DFT results

We ran r2SCAN, for the best-conducting or the mean polarisation on YZr4N6 in C2/m and found that its lowest plasmon energy (best-conducting or mean polarization) is 1.42 eV.
When Ag$_{2}$MoCl$_{6}$ in R$\bar{3}$, #148 is calculated with DFT-HSE06 (remark: without spin-orbit coupling), the HSE06 conduction-band complexity factor is 0.7, the minimum eigenvalue of the electron effective mass tensor at the HSE06 level is 1.52 m_0, the HSE06 electron effective mass along the heaviest direction is 1.83 m_0, the min[E$_{CB2}$(k) − E$_{CB1}$(k)] for k near the CBM (HSE06) is 2.97 eV, the assured electron Fermi-surface complexity factor N$_{v}$*K* at the HSE06 level is 0.7 and the assured conduction-band density of states effective mass at the HSE06 level is 1.23 m_0.
We ran r2SCAN+rVV10 on WRu$_{3}$ in P$\bar{6}$m2, #187 and found that its B$_{0}$ is 336 GPa.
When Pt2Si in I4/mmm is calculated with r2SCAN, at 300 K with vibrations, the phonon-corrected volume V at 300 K from the r2SCAN meta-GGA is 15.58 A^3/atom. In the lab, it shows a volume of 15.49 Å³/atom (diffraction).
We ran r2SCAN+rVV10 on the (10$\bar{2}$) face of NbAsO$_{5}$ in C2/c, #15 and found that its surface energy σ is 1.03 J/m^2.
When SrZn$_{2}$P$_{2}$ in P$\bar{3}$m1, #164 is calculated with r2SCAN+rVV10, the shear modulus is 48 GPa and the elastic modulus is 117 GPa.
We ran DFT-HSE06 on Ba$_{3}$Y$_{4}$O$_{9}$ in R3, #146 (remark: without LO-TO splitting) and found that its highest optical phonon frequency at Γ is 657 cm-1.
When HfZr$_{4}$C$_{4}$ in C2/m, #12 (spin-orbit: if heavy) is calculated with the Boltzmann equation for a metal (on r2SCAN's electron-phonon coupling, with PBEsol's spin-orbit correction), the phonon-limited electrical resistivity at 300 K (r2SCAN, including any spin-orbit correction) is 21.78 μΩ cm, the minimum eigenvalue of the electron-phonon resistivity tensor ρ$_{e}$-ph at 300 K is 15.39 μΩ cm, the ratio of the resistivity along the least conductive direction to that along the most conductive is 2.54, the r2SCAN electron mean free path at 300 K, including any spin-orbit correction is 10.8 nm, the Drude relaxation time at 300 K (r2SCAN, with any spin-orbit correction) is 19.4 fs and the r2SCAN resistivity of a square wire of width 8 nm at 300 K, including any spin-orbit correction is 30.6 μΩ cm.